Formula, Space group, expt., Theory, Remark, Result
CaNi₁₄FeO₁₆, Cmmm, -, r2SCAN+U, -, magnetization M 0.12 Bohr magnetons per atom
Li₇Co₈GaC₃₂O₃₂, R3m, -, r²SCAN, -, mean atomic volume 17.4 A^3/atom
Cu2SnSeS2, Cmc21, -, r²SCAN, -, K0 69 GPa
Ac₂AgS, Cmcm, -, r2SCAN+rVV10, -, mean atomic volume 30.2 A^3/atom
Mg3Zn12AlOF31, Cm, -, r2SCAN+rVV10, -, enthalpy of formation -2.90 eV/atom
delafossite CuInO2, R-3m, volume 13.60 Å³/atom (diffraction), r2SCAN+rVV10, -, mean atomic volume 13.5 A^3/atom
Na₄P₂Se₆, C2/m, -, r2SCAN+rVV10, -, magnetization M 0.00 Bohr magnetons per atom
SnV₂I₆, R3m, -, r2SCAN+rVV10, -, magnetization M 0.67 Bohr magnetons per atom
CaAgAsS₃, P2₁3, -, evGW0, -, calculated E_gap 4.38 eV
B₃P₂N, Cmc2₁, -, HSE06+D3, -, magnetization M 0.00 Bohr magnetons per atom
Ag₂Ru₂O₇, C2/c, -, r²SCAN, -, magnetization M 0.00 Bohr magnetons per atom
(130) Ca₄SiTe₂ surface, Cc, -, r²SCAN, may be polar, γ_surf 0.64 J/m²